Computed values

Q: What does rev-vdW-DF2 give for a 2D slab of NbSSe (R3m, no. 160) (1-layer-thick film)?
A: The N(E) within ~0.2 eV of E_F is 0.940 states/eV per atom.

In experiments on Cd0.5Zn0.5S0.5Se0.5 (wurtzite, P63mc), the band gap is 2.43 eV (film, 300 K, optical transmission).
Q: What does PBE0@PBE give for a (11-20)-oriented surface of CdZnSSe (P3m1, no. 156) (4.1-Å-thick slab)?
A: The computed smallest direct gap is 4.173 eV.